Computed values

formula	space group	case	method	remark	result	measured
crocoite (lead chromate)	-	-	HSE06+D3	D3 may have made this false	elastic tensor component C33 72.3 GPa; elastic tensor component C44 26.6 GPa; elastic tensor component C66 17.7 GPa	-
paraelectric CDP	-	-	r²SCAN	-	atomization energy per atom 4.47 eV/atom	-
MnWO4	P2/c	-	PBE0	-	high-frequency dielectric constant 4.56	electronic permittivity = 5.59 (monoclinic wolframite-type, single crystal, along a, 10 K, polarized infrared reflectivity)
type-I clathrate Cu3Ba4Ge20	-	-	BLYP	-	volume 25 Å3/atom	volume = 22.53 Å³/atom (diffraction)
In2La2BaS7	No. 55	on the r2SCAN structure	PBE0	-	calculated Eg^dir 2.91 eV	-
potassium peroxide (K2O2)	No. 64	-	rVV10	-	a-axis length 6.744 angstrom; b-axis length 6.970 angstrom; c 6.452 angstrom	a = 6.736, b = 7.001, c = 6.479 Å (diffraction, on the paper's own axes)
3C-silicon carbide	No. 216	-	revPBE+D3	of the electrons alone, at long wavelengths	refractive index n 2.63; birefringence Δn 0.000	refractive index = 2.6525 (cubic, at 589 nm, 300 K, high purity, defect free); SiC (phase not stated): size of the birefringence = 0.043 (visible)
fergusonite lanthanum niobate	-	-	LDA	-	calculated Eg^dir 3.73 eV	optical gap = 4.35 eV (from a fit that allows for excitons, at an unstated temperature, by diffuse reflectance, on a powder)
trinickel phosphide (Ni3P)	No. 82	-	r²SCAN	-	elastic tensor component C33 299 GPa; elastic tensor component C44 69.1 GPa; elastic tensor component C66 80.6 GPa	-
chalcopyrite cadmium tin phosphide	No. 122	-	RPBE	-	a-axis length 6.045 angstrom; c 11.828 angstrom	a = 5.9, c = 11.518 Å (chalcopyrite, 298 K)
BST50 (BaSrTi2O6)	No. 225	-	rev-vdW-DF2	-	enthalpy of formation -3.3 eV/atom	-
Ga3Nb5	No. 140	-	r²SCAN	-	a-axis length 10.311 angstrom; c 5.054 angstrom	a = 10.301, c = 5.06 Å (diffraction structure refinement)